GaAlO3 (gallium aluminum oxide) in R3c | HSE06@PBE | calculated smallest valence-to-conduction band gap at the same k-point: 5.379 eV; vs experiment: GaAlO3 (alloy, R-3c): band gap 6.45 eV (film, XPS energy-loss onset)